monoclinic Pt$_{4}$Tl$_{2}$Bi$_{3}$I$_{3}$ (Cm, #8), 2D sheet, 2 layers thick
functional: DFT-PBE
calculated smallest direct gap: 0.820 eV

monoclinic La$_{2}$YScO$_{6}$ (Cm, #8)
functional: DFT (LDA)
remark: doubtful: the cell and its end members may not have kept one structure
energy of mixing from LaYO3 and LaScO3 in the C2/m structure: 32.99 meV/atom

monoclinic ordered HfS$_{0.5}$Se$_{1.5}$ (Pm, #6), 2D sheet, 2 layers thick
functional: HSE06@PBE
calculated smallest direct gap: 1.491 eV
lab value: bulk HfS0.5Se1.5 (alloy, P-3m1): band gap 1.35 eV (300 K, optical absorption edge)

cubic aluminum arsenide (110) surface, slab thickness = 4.0 Å
functional: vdW-DF
electron affinity: 3.48 eV
lab value: AlAs (F-43m): electron affinity 3.5 eV (approximate value)